First-principles data

Q: What does r2SCAN give for ordered Y3RhAl2.5In0.5Ge2 (space group Amm2)?
A: The atomic volume is 20.0 A^3/atom.

Task: estimate the mBEEF result for Ni3Pd2Cu (space group P-3m1) (at 3 GPa).
Answer: atomic volume 12.3 A^3/atom

Q: What does SevenNet-l3i5 (machine-learned potential) give for Ga4Al2N5P (space group Cm) (at 4 GPa)?
A: The atomic volume is 12.2 A^3/atom.

Task: estimate the SevenNet-0 (machine-learned potential) result for GaFe6Ge (space group P4/mmm) (-1.5% biaxial strain in the (001) plane).
Answer: atomic volume 12.0 A^3/atom

Task: estimate the PBEsol result for Ru8Si (space group I4/mmm) (-1.2% uniaxial strain along [110]).
Answer: atomic volume 13.3 A^3/atom

Q: What does r2SCAN give for Al6GaNAs6 (space group Cm) (-2.4% uniaxial strain along [100])?
A: The atomic volume is 20.4 A^3/atom.

Task: estimate the r2SCAN result for Pb4SnSe5 (space group R-3m).
Answer: atomic volume 29.1 A^3/atom

Q: What does MACE-MPA-0 (machine-learned potential) give for Al4V5 (space group I4/mmm) (+0.5% biaxial strain in the (110) plane)?
A: The atomic volume is 14.2 A^3/atom.

Q: What does PBEsol give for CuH3NBr (space group P21)?
A: The atomic volume is 12.4 A^3/atom.

Q: What does PET-OMat-S (machine-learned potential) give for In3Al4As4Bi3 (space group R3m) (at 1 GPa)?
A: The atomic volume is 29.5 A^3/atom.

Task: estimate the r2SCAN result for Pb4MnSe2Te3 (space group I4mm) (-1.2% biaxial strain in the (001) plane) (remark: not the ground state).
Answer: atomic volume 30.4 A^3/atom

Task: estimate the PBEsol result for NiTiLa (space group Pnma).
Answer: atomic volume 19.7 A^3/atom

Task: estimate the r2SCAN result for Hg5Pt3 (space group Cmmm).
Answer: atomic volume 18.8 A^3/atom

Task: estimate the PBEsol result for ordered MnAl1.5Ga1.5 (space group C222) (+1.2% biaxial strain in the (001) plane).
Answer: atomic volume 14.0 A^3/atom

Q: What does r2SCAN give for ZnAl5 (space group Pmma)?
A: The atomic volume is 15.9 A^3/atom.

Q: What does MS-PBEl give for NpIr2Si2 (space group P4/nmm) (+0.75% uniaxial strain along [001]) (remark: not the ground state)?
A: The atomic volume is 16.5 A^3/atom.

Task: estimate the PET-OMat-S (machine-learned potential) result for Ta5C3P2 (space group R-3m) (-3% uniaxial strain along [0001]).
Answer: atomic volume 13.0 A^3/atom

Q: What does rVV10 give for C10H22MnN4O16P4 (space group P-1) (at 5 GPa)?
A: The atomic volume is 8.2 A^3/atom.
In experiments on C10H22MnN4O16P4 (P-1) at ambient pressure, the volume is 9.59 Å³/atom (291 K, diffraction).

Q: What does HSE06 give for Ni2GeS4 (space group Fd-3m) (-1.5% biaxial strain in the (001) plane) (remark: doubtful: the cells may differ in a second way, such as a distortion that only some of them made, so their differences needn't come from the stated change)?
A: The atomic volume is 18.8 A^3/atom.

Q: What does PBEsol give for ordered ScBiTe0.5Se0.5 (space group P4mm) (-1% biaxial strain in the (100) plane)?
A: The atomic volume is 25.1 A^3/atom.

Task: estimate the PBEsol result for ordered Ta0.5Nb0.5N (space group Imm2) (+0.8% biaxial strain in the (001) plane).
Answer: atomic volume 10.8 A^3/atom

Q: What does MACE-MPA-0 (machine-learned potential) give for PtCrTi2 (space group Ama2) (remark: not the ground state)?
A: The atomic volume is 15.1 A^3/atom.

Task: estimate the PBEsol result for Pb2Zn3S5 (space group R3m).
Answer: atomic volume 24.1 A^3/atom

Q: What does BEEF-vdW give for CuF2 (space group Pa-3)?
A: The atomic volume is 11.0 A^3/atom.
As measured, CuF2 (P21/c) has a volume of 11.57 Å³/atom (diffraction).